## F8 Hg2 Pu1 (space group I-4, no. 82)
r²SCAN+U results
E_above_hull: 35 meV/atom
mass density: 7.97 g/cc

## Mo4 O11 (space group Cc, no. 9)
r²SCAN+U results
VB effective density of states at 300 K: 1.9e+20 cm⁻³
VB1–VB2 splitting in the spin channel of the VBM: 0.00 eV
energy separation between the spin-up and spin-down valence-band maxima: 0.02 eV

## Ag1 Cu2 In1 (space group Fm-3m, no. 225)
r2SCAN results
In 5p electron count per atom (filled states): 2.9
centroid of the occupied In 5p PDOS (E_F = 0): -3.50 eV

## F2 H1 Na1 (space group Pnnm, no. 58)
r2SCAN results
volume per atom: 10.9 A^3/atom
measured: F2 H1 Na1 (R-3m): volume = 11.98 Å³/atom (diffraction)

## Ce1 Pd1 Se3 Y1 (space group Cmcm, no. 63)
r2SCAN results
cohesive energy per atom: 5.13 eV/atom
mass density: 6.77 g/cc

## C12H12CoN4O4 (space group C2/c)
r²SCAN+rVV10 results
shortest N–H bond length: 1.01 Å
shortest C–H bond length: 1.08 Å
shortest C–O bond length: 1.24 Å
shortest C–N bond length: 1.35 Å
shortest Co–O bond length: 2.08 Å

## Cs8Ag2HgO (space group P-1)
r2SCAN results
computed E_g: 0.00 eV

## Ag1 Pd12 Ti3 (space group P4/mmm, no. 123)
r2SCAN results
mean Bader effective charge Q_B of Ti: 1.59 e
mean Bader effective charge Q_B of Pd: -0.41 e
mean Bader effective charge Q_B of Ag: 0.10 e

## C16H17NO2S (space group P-1, no. 2)
r²SCAN+rVV10 results
N 2p electron count per atom (filled states): 3.9
normalized first moment of the occupied N 2p projected density of states about the VBM: -4.57 eV
S 3p electron count per atom (filled states): 1.5
normalized first moment of the occupied S 3p projected density of states about the VBM: -7.08 eV

## Al2 Ca3 Ni7 (space group R-3m, no. 166)
r2SCAN results
interband imaginary permittivity ε″ at 0.5 eV: 100
interband imaginary permittivity ε″ at 0.75 eV: 64
interband imaginary permittivity ε″ at 1 eV: 48
interband imaginary permittivity ε″ at 1.25 eV: 30
interband imaginary permittivity ε″ at 1.5 eV: 22
interband imaginary permittivity ε″ at 2 eV: 14

## SrCo2SbF8 (space group P-1)
r²SCAN+U results
mean Bader effective charge Q_B of Sr: 1.72 e
mean Bader effective charge Q_B of Co: 1.22 e
mean Bader effective charge Q_B of Sb: 2.27 e
mean Bader effective charge Q_B of F: -0.80 e

## Ba1 Eu1 S4 Si1 (space group P21/m, no. 11)
r²SCAN+rVV10 shifted to the HSE06 gap results
zero-frequency electronic refractive index: 2.16
ε_∞: 4.66
n(589 nm): 2.27
birefringence Δn at long wavelengths: 0.066
birefringence at 589 nm: 0.094
direct optical absorption onset E_onset at 1 μm⁻¹: 2.33 eV